First-principles data

hybrid DFT (HSE06) predicts that NiSe4 (P21/c) has a largest magnitude of the magnetisation integrated over one Ni-centred atomic sphere of 0.97 μB and a largest magnitude of the magnetisation integrated over one Se-centred atomic sphere of 0.15 μB.
hybrid DFT (HSE06) gives Ba2LaFe3O9 (P-3m1) a largest magnitude of the magnetisation integrated over one Fe-centred atomic sphere of 3.84 μB.
hybrid DFT (HSE06) predicts that monoclinic Cs2Ni3F8 (C2/m, #12) has a largest magnitude of the magnetisation integrated over one Ni-centred atomic sphere of 1.76 μB.
hybrid DFT (HSE06) gives RhGeF6 (P-1) a largest magnitude of the magnetisation integrated over one Rh-centred atomic sphere of 0.72 μB.
hybrid DFT (HSE06) predicts that hexagonal barium monoferrite (P6322, #182) has a largest magnitude of the magnetisation integrated over one Fe-centred atomic sphere of 3.68 μB. Measurements on BaFe2O4 (Cmc21) find an ordered moment of 4.58 μB (for Fe).
hybrid DFT (HSE06) gives orthorhombic nickel(II) molybdate (Cmcm, #63) a largest magnitude of the magnetisation integrated over one Ni-centred atomic sphere of 1.72 μB. In experiments on NiMoO4 (C2/m), the ordered moment is 1.45 μB (for Ni, 1.5 K, neutron powder diffraction).
hybrid DFT (HSE06) gives triclinic Li2TlMnCl6 (P-1, #2) a largest magnitude of the magnetisation integrated over one Mn-centred atomic sphere of 3.77 μB.
hybrid DFT (HSE06) predicts that triclinic CaSc2I6 (P-1, #2) has a largest magnitude of the magnetisation integrated over one Sc-centred atomic sphere of 0.63 μB.